{"compound": "TiVO4", "space_group": "I4_1md", "system": "+2.25% isotropic strain within the (001) plane", "method": "PBEsol", "volume [Å3/atom]": 10.3}
{"compound": "Hf3Cu4As2", "space_group": "P-62m", "method": "r2SCAN", "volume [Å3/atom]": 15.3}
{"compound": "InGa3O6", "space_group": "Cm", "system": "+2% isotropic strain within the (010) plane", "method": "SevenNet-l3i5 (machine-learned potential)", "volume [Å3/atom]": 12.2}
{"compound": "RuPb2", "space_group": "P4_2/mnm", "method": "PBE", "volume [Å3/atom]": 26.9}
{"compound": "SnGe3Si2N8", "space_group": "Pm", "method": "PBE", "volume [Å3/atom]": 12.6}
{"compound": "Nb2W3C2N3", "space_group": "Pm", "method": "LDA", "volume [Å3/atom]": 10.3}
{"compound": "Y2Cr17C3", "space_group": "R-3m", "method": "PBE", "volume [Å3/atom]": 12.5}
{"compound": "B2 HfCo", "space_group": "Pm-3m", "method": "PBEsol", "volume [Å3/atom]": 15.2, "experiment": "volume = 15.84 Å³/atom (diffraction)"}
{"compound": "SnZr2MoS8", "space_group": "P3m1", "method": "rev-vdW-DF2", "volume [Å3/atom]": 21.2}
{"compound": "Pt5Si6", "space_group": "C2/c", "system": "under 6 GPa", "method": "MACE-MPA-0 (machine-learned potential)", "volume [Å3/atom]": 15.5}
{"compound": "Si3Ge5", "space_group": "Cm", "system": "+1.5% isotropic strain within the (001) plane", "method": "r2SCAN", "volume [Å3/atom]": 22.1}
{"compound": "GaAl2As3", "space_group": "Cmcm", "system": "under 6 GPa", "method": "MACE-MPA-0 (machine-learned potential)", "volume [Å3/atom]": 20.8}
{"compound": "HfSSe", "space_group": "P2/m", "method": "optB88-vdW", "volume [Å3/atom]": 24.1}
{"compound": "Na2In2GeS6", "space_group": "Cc", "method": "PBE", "volume [Å3/atom]": 26.7, "experiment": "volume = 25.07 Å³/atom (293 K, diffraction)"}
{"compound": "CaY6Li", "space_group": "P-6m2", "method": "PET-MAD-S 1.6 (machine-learned potential)", "volume [Å3/atom]": 32.6}
{"compound": "NbOCl3", "space_group": "P-42_1m", "system": "[100] axis strained uniaxially by +1.2%", "method": "rev-vdW-DF2", "volume [Å3/atom]": 23.0, "experiment": "unstrained NbOCl3 (P-421m): volume = 23.43 Å³/atom (diffraction)"}
{"compound": "Pd5AgSn2", "space_group": "Pmm2", "system": "under 2.5 GPa", "method": "PET-OMat-S (machine-learned potential)", "volume [Å3/atom]": 16.5}
{"compound": "wurtzite InP", "space_group": "P6_3mc", "method": "GFN1-xTB (tight binding)", "volume [Å3/atom]": 26.7, "experiment": "InP (F-43m): volume = 25.41 Å³/atom (diffraction)"}
{"compound": "Ca2TiVO6", "space_group": "P4/mmm", "method": "CHGNet 0.3.0 (machine-learned potential)", "volume [Å3/atom]": 11.6}
{"compound": "B1 ScAs", "method": "PW91", "volume [Å3/atom]": 20.7, "experiment": "volume = 20.39 Å³/atom (diffraction)"}
{"compound": "InGaN2", "space_group": "Cm", "system": "+1.2% biaxial strain in the (010) plane", "method": "PBEsol", "volume [Å3/atom]": 13.5}
{"compound": "36R-ZnS", "space_group": "R3m", "method": "PBEsol", "volume [Å3/atom]": 19.2, "experiment": "ZnS (10-layer polytype, P63mc): volume = 19.76 Å³/atom (diffraction)"}
{"compound": "Ba2SrTi3O9", "space_group": "Cm", "method": "r2SCAN", "volume [Å3/atom]": 12.6}
{"compound": "CoNiSi4", "space_group": "P4/mmm", "method": "PBE", "volume [Å3/atom]": 13.0}
{"compound": "TiMoRuAu", "space_group": "F-43m", "system": "under 2 GPa", "method": "PBEsol", "volume [Å3/atom]": 15.4}
{"compound": "rhombohedral GeTe", "system": "-2% isotropic strain within the (0001) plane", "method": "PBEsol", "volume [Å3/atom]": 25.4, "experiment": "unstrained GeTe (Fm-3m): volume = 27.27 Å³/atom (diffraction)"}
{"compound": "HfOS", "space_group": "P2_13", "method": "LDA", "volume [Å3/atom]": 14.7}
{"compound": "MnNiP", "space_group": "Pnma", "method": "PET-OMat-S (machine-learned potential)", "volume [Å3/atom]": 11.3}
{"compound": "Ge3Si", "space_group": "Cm", "method": "PBE", "volume [Å3/atom]": 22.9}
{"compound": "CrP", "space_group": "P6_3/mmc", "method": "MACE-MPA-0 (machine-learned potential)", "volume [Å3/atom]": 12.4, "experiment": "CrP (Pnma): volume = 12.47 Å³/atom (diffraction)"}
{"compound": "Heusler MnCo2Ge", "method": "PBE", "volume [Å3/atom]": 11.8}
{"compound": "Cu2GaAlO4", "space_group": "Pnnm", "method": "PBEsol", "volume [Å3/atom]": 10.4}